Simulation summary

We ran GW (G₀W₀@r²SCAN) on RuOsSi₄ (space group Cmce, No. 64) (start: r²SCAN) and found that its computed band gap is 1.14 eV.

We ran HSE06 on RhAgHgSn (space group F-43m, No. 216) and found that its computed band gap is 0.00 eV.

When KTaN₂ (space group Pna2₁, No. 33) is calculated with HSE06, the computed band gap is 3.49 eV. In experiments on KTaN2 (Pbca), the band gap is 2.5 eV (powder, diffuse reflectance).

When ZnZrSe₂S (space group P-3m1, No. 164) is calculated with HSE06, the computed band gap is 1.30 eV.

We ran HSE06 on K₂Ti₂O₅ (potassium dititanate) (space group C2/m, No. 12) and found that its computed band gap is 5.18 eV.

We ran HSE06 on Na4Ca2GeSe2 (space group P-3m1) and found that its computed band gap is 0.78 eV.

We ran HSE06 on KSbO₂ (space group C2/c, No. 15) and found that its computed band gap is 2.91 eV.

We ran HSE06 with spin-orbit coupling on zinc blende aluminum antimonide and found that its computed band gap is 1.54 eV. In the lab, it shows a band gap of 1.6 eV (300 K).

When Cs₁₆K₂Ti₄O₁₇ (space group P-1, No. 2) is calculated with r²SCAN, the computed band gap is 1.50 eV.

We ran HSE06 on MgBr4Cl5 (space group P1) and found that its computed band gap is 2.46 eV.

When Sr4O3F2 (space group R-3m) is calculated with HSE06, the computed band gap is 5.39 eV.

We ran HSE06 on TlGa5(OH)6F12 (space group P-1) and found that its computed band gap is 4.45 eV.

When LiAg₃HfTe₄ (space group P-43m, No. 215) is calculated with r²SCAN+rVV10, the computed band gap is 1.86 eV.

When CdIn32Sn8S31 (space group P1) is calculated with HSEsol, the computed band gap is 1.03 eV.

When Ba₅Bi₂Te₂ (space group R3, No. 146) is calculated with HSE06, the computed band gap is 1.60 eV.

We ran HSE06 on KNa11BiNb3O16 (space group Cm) and found that its computed band gap is 3.97 eV.

We ran G0W0 with spin-orbit coupling on MgZnSe₄ (space group P2₁/c, No. 14) and found that its computed band gap is 2.22 eV.

When WC-type MoN (space group P-6m2) is calculated with r²SCAN, the computed band gap is 0.00 eV. In the lab, MoN (hexagonal, ordered, P63mc) shows a band gap of 0 eV (a metal, no gap).

When Rb₄HfO₂(O₂)₂ (space group P2₁2₁2, No. 18) is calculated with HSEsol, the computed band gap is 4.50 eV.

When Hg₅CdZn₂S₈ (space group P-42m, No. 111) is calculated with HSE06, the computed band gap is 1.16 eV.

When Hf₂TiGeO₈ (space group I-4, No. 82) is calculated with HSE06, the computed band gap is 5.01 eV.

We ran HSE06 on LaAuO₂ (space group R-3m, No. 166) and found that its computed band gap is 3.73 eV.

We ran r²SCAN on SrSn₃F₁₂ (space group P-1, No. 2) and found that its computed band gap is 4.20 eV.

When Li₃Ag₂Sc₃In₂O₁₀ (space group P-3m1, No. 164) is calculated with evGW0, the computed band gap is 3.93 eV.